When TaWIr$_{6}$ (No. 187) ((0001) in-plane biaxial strain of +2%) is calculated with BEEF-vdW, the density of states within about 0.2 eV of the Fermi level is 0.495 states/eV per atom, the energy relative to the unstrained cell is 22.86 meV/atom and the mean in-plane stress, positive in tension is 11.91 GPa. When chalcopyrite silver aluminium selenide is calculated with PBEsol, the mean electron effective mass is 0.12 electron masses. We ran PET-MAD-S 1.6 (machine-learned potential) on Mg3Cd4Se7 (R3m) and found that its shear modulus (Hill average) is 16.34 GPa, its Young's modulus (Hill average) is 44.06 GPa, its elastic constant C11 is 74.56 GPa, its elastic constant C12 is 37.46 GPa, its elastic constant C13 is 32.42 GPa and its elastic constant C33 is 80.71 GPa. When Sc$_{2}$Pd$_{2}$Ge$_{3}$ (No. 63) is calculated with HSE06, the computed band gap is 0.0 eV. We ran rMS-RPBEl on silver(II) sulfate (No. 82) (remark: doubtful: it relaxed to a cell whose proportions differ from the given one's by over 8%) and found that its formation energy is -0.8 eV per atom. We ran PBEsol on ZrGe$_{4}$SiN$_{8}$ (No. 82) and found that its lowest optical phonon at the zone centre (negative if imaginary) is 46.35 cm⁻¹, its mean electronic relative permittivity is 6.130 and its long-wavelength refractive index (mean over directions) is 2.476. When SnWS$_{3}$Se (No. 12) is calculated with LDA, the density of states within about 0.4 eV of the Fermi level is 0.456 states/eV per atom. When Mg3Pt2In2 (R-3m) is calculated with HSE06, the density of states within about 0.2 eV of the Fermi level is 0.243 states/eV per atom, the shear modulus (Hill average) is 27.87 GPa, the Young's modulus (Hill average) is 76.07 GPa, the elastic constant C11 is 161.5 GPa, the elastic constant C12 is 121.0 GPa and the elastic constant C13 is 38.37 GPa. We ran PET-OMat-S (machine-learned potential) on Pd$_{2}$AgSn (No. 123) (keeping the Pd$_{2}$CuSn lattice) and found that its shear modulus (Hill average) is 56.80 GPa, its Young's modulus (Hill average) is 154.9 GPa, its elastic constant C11 is 235.6 GPa, its elastic constant C12 is 154.7 GPa, its elastic constant C13 is 171.5 GPa and its elastic constant C33 is 236.7 GPa. We ran SevenNet-0 (machine-learned potential) on NaClF (No. 139) and found that its volume is 19 Å³ per atom. We ran WC on MnIr$_{2}$Ge (No. 225) and found that its volume is 14 Å³ per atom. When In$_{2}$GaBSb$_{4}$ (No. 121) is calculated with r2SCAN, the elastic constant C44 is 39.13 GPa, the Poisson's ratio (Hill average) is 0.260, the Vickers hardness (empirical estimate) is 4.696 GPa, the longitudinal speed of sound in a polycrystal is 4.080 km/s, the transverse speed of sound in a polycrystal is 2.325 km/s and the elastic Debye temperature is 251.1 K. When rutile GeO2 (P42/mnm) (+0.5% uniaxial strain along [100]) is calculated with PET-OMat-S (machine-learned potential), the volume is 10 Å³ per atom. Experiment gives unstrained GeO2 (P42/mnm) a volume of 9.21 Å³/atom (diffraction). We ran mBEEF on Ca$_{2}$Pd$_{3}$AgGa$_{4}$ (No. 115) (+1% biaxial strain parallel to (001), zero out-of-plane strain) and found that its density of states within about 0.2 eV of the Fermi level is 0.508 states/eV per atom. We ran r2SCAN on Sr12Si3GeO4 (Pm) (+3% uniaxial strain along [001], other dimensions held) and found that its computed band gap is 0.7 eV. When Li$_{2}$HgSnS$_{2}$Te$_{2}$ (No. 5) is calculated with HSE06 (remark: doubtful: it includes the strain energy of another functional's geometry), the energy relative to the Fmm2 order is -12.03 meV/atom.